{"compound": "Nb6InBi", "space_group": "Pm-3", "method": "r2SCAN+SOC", "V/N [A^3/atom]": 19.0}
{"compound": "barium magnesium arsenide (Ba3Mg2As4)", "space_group": "C2/m, monoclinic", "system": "at a pressure of 4.5 GPa", "method": "DFT-PBEsol", "V/N [A^3/atom]": 26.3}
{"compound": "Cu5SbTe2", "space_group": "I4/mmm, tetragonal", "method": "rVV10", "V/N [A^3/atom]": 19.6}
{"compound": "ordered SrSe0.5Te0.5", "space_group": "P4/mmm, tetragonal", "method": "DFT-r2SCAN", "V/N [A^3/atom]": 34.5}
{"compound": "CdZnPb2Bi4 intermetallic", "space_group": "I-4, tetragonal", "method": "PET-OMAD-S (machine-learned potential)", "V/N [A^3/atom]": 37.1}
{"compound": "strontium copper chloride (SrCuCl4)", "space_group": "I4/mcm, tetragonal", "method": "DFT (LDA)", "remark": "not the ground state; doubtful", "V/N [A^3/atom]": 22.7}
{"compound": "zinc-blende cadmium(II) sulfide", "method": "r2SCAN+D4", "V/N [A^3/atom]": 25.1, "measured": "volume = 24.81 Å³/atom (diffraction)"}
{"compound": "yttrium scandium indium nitride (YSc2InN4)", "space_group": "Cmmm, orthorhombic", "system": "+1% (001) biaxial strain", "method": "DFT-PBEsol", "V/N [A^3/atom]": 12.5}
{"compound": "Cd3HgTe4", "space_group": "R3m", "method": "PBEsol+D3(BJ)", "V/N [A^3/atom]": 33.3}
{"compound": "CdZn5S4Se2", "space_group": "P3m1, trigonal", "system": "at a pressure of 1 GPa", "method": "Stillinger-Weber (force field)", "V/N [A^3/atom]": 21.3}
{"compound": "BaTeSe2", "space_group": "P4mm", "system": "+1% biaxial strain in the (001) plane", "method": "DFT-r2SCAN", "V/N [A^3/atom]": 32.4}
{"compound": "ScMn5 intermetallic", "space_group": "F-43m, cubic", "method": "DFT-HSE06", "remark": "not the ground state; doubtful", "V/N [A^3/atom]": 19.2}
{"compound": "potassium yttrium niobium oxide (KY2NbO6)", "space_group": "R3, rhombohedral", "method": "DFT-PBEsol", "V/N [A^3/atom]": 14.4}
{"compound": "ordered Mg0.75Cd0.25Se", "space_group": "P-4m2, tetragonal", "method": "PBEsol+SOC", "V/N [A^3/atom]": 26.6}
{"compound": "zinc cadmium selenide (ZnCd2Se3)", "space_group": "P3m1, trigonal", "system": "[0001] axis strained uniaxially by -3%", "method": "PBEsol+U", "V/N [A^3/atom]": 25.8}
{"compound": "rubidium gold chloride (Rb2AuCl)", "space_group": "Cmcm, orthorhombic", "system": "[010] axis strained uniaxially by +1.2%", "method": "TM", "V/N [A^3/atom]": 35.7}